Simulation summary

Task: estimate the BEEF-vdW result for omeiite (OsAs$_{2}$) (Pnnm).
Answer: formation energy -0.13 eV per atom

Q: What does HSE06, corrected for spin-orbit coupling give for monoclinic CuHg(SeO$_{3}$)$_{2}$ (P2$_{1}$/c)?
A: The calculated band gap is 3.85 eV.

Task: estimate the HSE result for CdCl2-type NiCl$_{2}$ (structure relaxed with r2SCAN+D3) (remark: on the structure from r²SCAN+D3).
Answer: electronic permittivity 3.59

Q: What does r2SCAN+D4 give for NaInO2 (R-3m)?
A: The calculated least direct gap is 2.81 eV.
In experiments on it, the optical gap is 3.85 eV (from a Tauc plot, at an unstated temperature, by diffuse reflectance, on a powder).